DFT results

ordered SnS$_{0.25}$Se$_{0.25}$Te$_{0.5}$ (Cmmm), under 4 GPa pressure | PET-MAD-S 1.6 (machine-learned potential) | mean atomic volume 27.3 Å³/atom
1T-platinum disulfide (P-3m1) | r²SCAN+D3(BJ) | mean atomic volume 18.5 Å³/atom [expt.: volume = 18.26 Å³/atom (diffraction)]
ordered K$_{2}$Cd$_{0.5}$Zn$_{0.5}$Sn (C2/m) | LDA | mean atomic volume 32.8 Å³/atom
Te2SeSO8 (Cm), +1% uniaxial strain along [010] | PBEsol | mean atomic volume 15.1 Å³/atom
CrMnPt$_{4}$Al$_{2}$ (P4/mmm) | WC (remark: not the ground state) | mean atomic volume 14.3 Å³/atom
Ag2In2GaSn3 (C222), +2% biaxial strain in the (100) plane | HSE06 (remark: doubtful: it relaxed to a cell whose proportions differ from the given one's by over 8%) | mean atomic volume 24.0 Å³/atom
InN (indium nitride) (P4$_{2}$/mnm) | PBEsol | mean atomic volume 16.2 Å³/atom [expt.: InN (P63mc): volume = 15.39 Å³/atom (diffraction)]
Hf$_{4}$Nb$_{3}$C$_{6}$ (R-3m) | SOGGA11 | mean atomic volume 14.0 Å³/atom
BaAs$_{3}$ (C2/m), +1% [001] uniaxial strain | PET-OMAD-S (machine-learned potential) | mean atomic volume 27.0 Å³/atom
BaNbS$_{3}$ (Pm-3m), +0.5% (001) biaxial strain | r²SCAN+SOC | mean atomic volume 23.4 Å³/atom
CdTiN$_{2}$ (Pna2$_{1}$) | r2SCAN | mean atomic volume 14.0 Å³/atom
hcp Ta (P63/mmc) | r2SCAN | mean atomic volume 18.5 Å³/atom [expt.: Ta (P-421m): volume = 18.44 Å³/atom (295 K, diffraction)]
CS$_{2}$ (carbon disulfide) (Cmce), -0.8% (001) biaxial strain | r²SCAN+D3(BJ) | mean atomic volume 25.5 Å³/atom
InGa7Te2Se6 (P3m1), at 2 GPa | r²SCAN+D3(BJ) | mean atomic volume 25.1 Å³/atom
B20 ruthenium monosilicide, -0.75% (111) biaxial strain | HSE06 | mean atomic volume 12.7 Å³/atom
ZrPdSi (Pnma) | PBEsol | mean atomic volume 16.1 Å³/atom